Calculated properties

DFT-r2SCAN gives OSiSr$_{3}$ (Imma) a volume per atom of 25.6 Å3/atom. In the lab, OSiSr3 (Pnma) shows a volume of 25.54 Å³/atom (diffraction).

r²SCAN+rVV10 predicts that LiHg2InTe4 (I-42m) has a mass density of 6.38 g/cm³, an E$_{hull}$ (compound itself excluded from the hull) of 4 meV/atom and a crystal binding energy relative to isolated atoms of 2.42 eV per atom.

r²SCAN+rVV10, from the optical spectrum predicts that GaInS (P-3m1) has a ħω_p (Drude) of 4.75 eV.

Boltzmann equation in PET-MAD, on a structure that the potential relaxed and DFT didn't, with Al's mass set to 114.8 predicts that AgAlTe$_{4}$Zn$_{2}$ (Pmn2$_{1}$) (temperature: 300, mass of: Al, mass: 114.8) has an off-diagonal share of the phonon thermal conductivity at 300 K (BTE, machine-learned force field, mass of one atomic species changed) of 2 %, a Γ$_{4ph}$/Γ$_{total}$ of heat-carrying modes (300 K, MLIP-based BTE, modified mass for one element) of 19 % and a phonon MFP at 50% κ$_{L}$ accumulation at 300 K from the MLIP-based BTE with the atomic mass of one element modified of 189.3 nm.

vdW-DF-cx gives bismuth antimonide (I4mm) a volume per atom of 30.9 Å3/atom.

DFT-PBEsol gives Cd$_{4}$Tm$_{2}$Zn$_{3}$ (C2/m) a mean linear thermal expansion coefficient at 300 K (full QHA, PBEsol) of 21.0 ×10⁻⁶ K⁻¹, a PBEsol thermal expansion mode cancellation ratio −α$_{neg}$/α$_{pos}$ at 300 K of 0.0 % and a PBEsol-calculated average linear TEC mismatch with a 21 × 10⁻⁶ K⁻¹ target at T = 300 K of 2.7 ×10⁻⁶ K⁻¹.

r²SCAN+rVV10 gives In2HfS5 (P-3m1) an electron density-of-states effective mass of 0.42 m_0, an electron effective mass in the lightest direction of 0.29 m_0, an electron effective mass in the heaviest direction of 4.63 m_0, a vertical energy gap from the conduction band edge to the next band up of 0.65 eV, a valence-band DOS effective mass of 4.87 m_0 and a smallest principal effective mass of holes of 1.64 m_0.

optB86b-vdW predicts that CaO$_{2}$Se (P-1) has a mass density of 3.88 g/cm³.

linear response in PBEsol predicts that AuCu3-type Bi$_{3}$La has an electron-phonon coupling parameter λ$_{el}$-ph of 0.82.

r²SCAN+rVV10 predicts that TiSiTe (P4/nmm) has an E$_{f}$ of -0.70 eV per atom.

rev-vdW-DF2 predicts that Ge$_{7}$Sb$_{2}$Se$_{10}$ (R-3m) has a mass density of 5.35 g/cm³ and an electronic DOS g(E$_{F}$) of 0.01 per eV per atom.

self-consistent phonons (a learned potential corrected by PBEsol, on DFT's structure as the potential relaxed it when warm) predicts that CsO$_{2}$Sc (I-42d) (temperature: 300) has a minimum static SCPH frequency in the superlattice at 300 K with a PBEsol-corrected potential of -21 1/cm, a static-limit frequency of the softest cell-doubling zone-boundary mode at 300 K from SCPH with a PBEsol-corrected interatomic potential of -21 1/cm, a static SCPH frequency of the lowest Γ-point optical mode at 300 K with a PBEsol-corrected potential of 51 1/cm, a static frequency of the lowest zone-center optical phonon, if polar, at 300 K (SCPH, PBEsol-corrected potential) of 51 1/cm, an anharmonicity measure σ^A at 300 K (SCPH, structure relaxed with a PBEsol-corrected MLIP) of 0.25 and a volume per atom at 300 K (SCPH, PBEsol-corrected ML potential) of 20.48 Å3/atom.

DFT-HSE06 gives SrLa2Ta2N6 (I4/mmm) a calculated smallest direct gap of 0.87 eV.

DFT-r2SCAN predicts that BeN$_{2}$W (P6$_{3}$mc) has a magnetic moment of 0.00 μB per atom.

r²SCAN, Reuss's bound at 300 K predicts that NaLaS2 (Fd-3m) has a bulk modulus (Reuss bound) at 300 K calculated with r²SCAN of 39 GPa.

DFT-r2SCAN predicts that FeN$_{2}$Tb (P4/mmm) has an E$_{f}$ of -1.03 eV per atom.